First-principles data

Compound & Symmetry & Case & Functional & Remark & Result & experimental value \\
\hline
PdZrHfS6 & P1 & ε_biax = +2% in the (010) plane & r2SCAN+D3(BJ) & - & orientationally averaged effective hole mass (harmonic average) 0.647 m₀; energy relative to the unstrained structure 7.651 meV atom⁻¹; mean biaxial stress (tension positive) 2.784 GPa & - \\
Hg2Cd4SeTe5 & Cm & - & HSE06 hybrid DFT & - & calculated lowest direct band-gap energy E_dir 0.816 eV & - \\
Mo4Te5S3 & Cm & +3% shear strain between [001] and [010] & DD-r2SCANH & - & calculated electronic band gap 0.99 eV & - \\
Zn4Cu3Mn & P4/mmm & ε_biax = +1.5% in the (100) plane & PBEsol+DMFT & - & maximum PM-phase persistent d-shell moment 2.711 μB; highest instantaneous on-site magnetic moment of the d electrons 3.041 μB & - \\
monoclinic gadolinium(III) oxide & - & - & r2SCAN meta-GGA & - & calculated electronic band gap 3.95 eV & optical gap = 5.1 eV (roughly, at an unstated temperature, by electron energy-loss spectroscopy, on a thinned polycrystal) \\
Pt2Co9Fe & P3m1 & ε_biax = +3% in the (11-20) plane & EAM (force field) & - & energy relative to the unstrained structure 16.36 meV atom⁻¹; mean biaxial stress (tension positive) 7.549 GPa & - \\
MnY2S4 & Fd-3m & - & mBEEF & - & volume per atom 24.7 Å^3/atom & - \\
TiMnH6 & R-3m & - & RPA@PBEsol & doubtful: it includes the strain energy of another functional's geometry & E_f 0.22 eV atom⁻¹ & - \\
L12 AuCu3 & Pm-3m & - & r2SCAN meta-GGA & - & lattice constant a 3.737 Å; calculated density 12.33 g/cm^3; mean NN distance 2.642 Å; minimum first-shell distance around Cu 2.642 Å; maximum first-shell bond length around copper 2.642 Å & a = 3.74 Å (diffraction) \\
Sn4PbSe5 & R-3m & - & vdW-DF & doubtful: it includes the strain energy of another functional's geometry & E_f -0.49 eV atom⁻¹ & - \\
GaAlTe3 & Pmm2 & - & HSE06 hybrid DFT & - & calculated lowest direct band-gap energy E_dir 1.195 eV; orientationally averaged effective hole mass (harmonic average) 0.597 m₀ & - \\
W2Si3C5 & Imm2 & uniaxial [010] strain of +1.5% & r2SCAN meta-GGA & - & maximum first-shell bond length around carbon 2.196 Å; mean ε_trans -0.445 % & - \\
Al5Ni4Co & P3m1 & external pressure of 4 GPa & HSE06 hybrid DFT & - & density of states within about 0.2 eV of the Fermi energy 0.308 states/eV per atom; near-E_F spin polarization -15.07 %; largest local spin magnetic moment μ_spin 1.792 μB & - \\
ε1-tricopper germanide & Pmmn & - & r2SCAN meta-GGA & - & maximum first-shell bond length around copper 2.668 Å & - \\
Na2BeGeS4 & I-4 & - & r2SCAN meta-GGA & - & median ħω of optical transitions 6.907 eV & - \\
ZrAl2PbO6 & Amm2 & - & r2SCAN meta-GGA & - & optical absorption threshold at 10 per micron 4.625 eV; R at 589 nm 14.18 %; refractive index at a wavelength of 589 nm 2.208; optical constant k at λ = 589 nm 0.000; refractive index at a wavelength of 193 nm 2.567; optical constant k at λ = 193 nm 0.888 & - \\